[GGA-PBEsol] IrPd (P6̄m2): average volume per atom = 14 A^3/atom
[r²SCAN] Al₂GaSb₃ (R3): average volume per atom = 29 A^3/atom
[PET-OMat-S (machine-learned potential)] V4CP2N (P-3m1): average volume per atom = 11 A^3/atom
[r2SCAN+SOC] CrB-type BNb (Cmcm), (010) in-plane biaxial strain of +4.5%: average volume per atom = 12 A^3/atom [experiment: unstrained BNb (Cmcm): volume = 11.39 Å³/atom (diffraction)]
[r2SCAN+D3(BJ)-ATM] thortveitite (O₇Sc₂Si₂), +1% strain applied along the [001] axis: average volume per atom = 11 A^3/atom [experiment: unstrained O7Sc2Si2 (C2/m): volume = 11.47 Å³/atom (diffraction)]
[r2SCAN+D3(BJ)] SSeZr (P3m1), (0001) in-plane biaxial strain of +1%: average volume per atom = 24 A^3/atom
[LDA] PbSe₂Te₂Zn₃ (Amm2): average volume per atom = 27 A^3/atom
[GGA-PBEsol] K3RbCl4 (Cmmm): average volume per atom = 32 A^3/atom
[r²SCAN] Bi₂O₂Se₃Sr₂ (C2/m): average volume per atom = 25 A^3/atom [experiment: Bi2O2Se3Sr2 (P21/c): volume = 24.33 Å³/atom (295 K, diffraction)]
[r²SCAN] D03 Fe₃Ge (remark: doubtful): average volume per atom = 12 A^3/atom [experiment: Fe3Ge (P63/mmc): volume = 12.21 Å³/atom (diffraction)]
[r2SCAN+SOC] MoNb₂TaW₂ (Amm2): average volume per atom = 17 A^3/atom
[AM05] Ge₂Ni₂Sr (I4/mmm): average volume per atom = 17 A^3/atom
[PET-OMAD-S (machine-learned potential)] BiO₃Sc (Cc), (001) in-plane biaxial strain of -1.5%: average volume per atom = 13 A^3/atom [experiment: unstrained BiO3Sc (C2): volume = 13.73 Å³/atom (diffraction)]
[PET-OMAD-S (machine-learned potential)] AlO₄W (Cmmm): average volume per atom = 10 A^3/atom [experiment: AlO4W (C2/m): volume = 9.78 Å³/atom (diffraction)]
[r²SCAN] ordered AgGa₀.₅Al₀.₅Se₂ (I4̄2m): average volume per atom = 25 A^3/atom
[GGA-PBEsol] Au₅Cu (P4/mmm): average volume per atom = 16 A^3/atom